{"formula": "fcc copper", "xc": "PW91", "volume [Å³/atom]": 11.8, "experiment": "volume = 11.79 Å³/atom (293 K, diffraction)"}
{"formula": "cubic rhenium trioxide", "sg": "Pm3̄m", "case": "under an applied pressure of 10 GPa", "xc": "DFT (PBE)", "volume [Å³/atom]": 12.8, "experiment": "ReO3 (Pm-3m) at ambient pressure: volume = 13.02 Å³/atom (diffraction)"}
{"formula": "GeSi", "sg": "P3̄m1", "case": "+1% biaxial strain parallel to (0001)", "xc": "PET-OMat-S (machine-learned potential)", "volume [Å³/atom]": 22.3}
{"formula": "high-pressure rhombohedral ClKO₃", "xc": "PBE+D3", "volume [Å³/atom]": 15.9, "experiment": "ClKO3 (P21/m): volume = 17.05 Å³/atom (diffraction)"}
{"formula": "TiSiO4", "sg": "I-4m2", "xc": "rigid-ion Morse (force field)", "volume [Å³/atom]": 20.0}
{"formula": "rutile SnO2", "sg": "P42/mnm", "case": "+2.25% biaxial strain in the (001) plane", "xc": "DFT (PBEsol)", "volume [Å³/atom]": 12.6, "experiment": "unstrained SnO2 (P42/mnm): volume = 11.97 Å³/atom (diffraction)"}
{"formula": "Al₂InP₃", "sg": "I4̄m2", "xc": "GFN1-xTB (tight binding)", "volume [Å³/atom]": 23.1}
{"formula": "rock-salt CaS", "sg": "Fm-3m", "case": "at 3 GPa", "xc": "DFT (PBE)", "volume [Å³/atom]": 22.2, "experiment": "CaS (Fm-3m) at ambient pressure: volume = 23.03 Å³/atom (diffraction)"}
{"formula": "rutile zinc fluoride", "sg": "P4₂/mnm", "xc": "WC", "volume [Å³/atom]": 11.4, "experiment": "volume = 11.55 Å³/atom (diffraction)"}
{"formula": "TiAl", "sg": "P-3m1", "xc": "DFT-LDA", "volume [Å³/atom]": 16.0}
{"formula": "AgAlCuNb", "sg": "P4mm", "xc": "DFT (r2SCAN)", "volume [Å³/atom]": 15.2}
{"formula": "B2 CuSc", "sg": "Pm3̄m", "xc": "AM05", "volume [Å³/atom]": 16.4, "experiment": "volume = 17.26 Å³/atom (diffraction)"}